crystal & symmetry & case & theory & result & observed \\
\hline
tetragonal LaZn$_{11}$ & I4$_1$/amd, tetragonal & temperature: 1200 & PET-MAD & difference between the largest and the smallest expansion along the cell's axes, from 300 K to 1200 K, in dynamics under a universal potential 3.8 10⁻⁶/K & - \\
hexagonal IrAl$_3$ (10-10) & P6$_3$/mmc, hexagonal & - & the study of adsorption in HSE06+D4 (starting from r2SCAN's structures) & adsorption energy of S by HSE06+D4 -2.02 eV & - \\
Ag2MoO4 & Fd-3m & - & HSE & energy of formation -1.18 eV/atom & formation enthalpy = -840.9 kJ/mol \\
hexagonal Zr$_2$GaN & P6$_3$/mmc, hexagonal & neutral nitrogen vacancy defect (Vac$_{N}$) & r²SCAN & change of the net moment by a vacancy 0.00 μB & - \\